* NbPb2LaO6 (space group Pmm2, #25): HSEsol theoretical minimum direct band gap 2.961 eV
* silver subfluoride (Ag2F) (space group P-3m1, #164): PBEsol formation energy from the elements -0.8 eV/atom; vs lab value: formation enthalpy = -0.729 eV/atom (298.15 K)
* BeGeCTe (space group I212121), -1.6% uniaxial strain along [100]: r2SCAN longest Te–X distance (X = first-shell neighbor) 2.592 Å, mean transverse strain ε_trans 0.553 %
* Si2GeSn (space group R3m), +3% shear strain between [11-20] and [0001]: PBEsol N(E) within ~0.2 eV of E_F 0.073 states/eV per atom, E_strain 2.518 meV per atom, shear component of the stress tensor 1.121 GPa
* MnCoCu2O4 (space group I-4m2, #119): LDA+U N(E) within ~0.2 eV of E_F 0.538 states/eV per atom, spin polarization near E_F -36.31 %, maximum site-projected spin moment 3.958 Bohr magnetons
* SrCaSn2O6 (space group Pmma), Pmma order with 67% unlike pairs: rigid-ion Morse (force field) average volume per atom 13 Å^3/atom
* Fe2Li2PAs (space group P4mm, #99), AFM stacking of FM (100) layers: LAK total magnetic moment per atom 0.0 μB/atom
* Ta4TiZrSi12 (space group P2, #3): PBEsol N(E) within ~0.4 eV of E_F 0.256 states/eV per atom
* hexagonal graphite (carbon): rev-vdW-DF2 average volume per atom 9 Å^3/atom; vs lab value: volume = 8.82 Å³/atom (diffraction)
* hafnium titanate (space group Pc, #7): HSEsol theoretical band-gap energy 4.7 eV; vs lab value: HfTiO4 (orthorhombic, Pbcn): optical gap = 3.42 eV (film, as deposited, indirect allowed transition, XPS Hf:Ti 0.48:0.52, optical absorption)
* NbTi2W3N6 (space group P3m1), at 5 GPa: PBEsol N(E) within ~0.4 eV of E_F 0.392 states/eV per atom
* InTiP2 (space group P4/mmm, #123): SevenNet-l3i5 (machine-learned potential) bulk modulus 92 GPa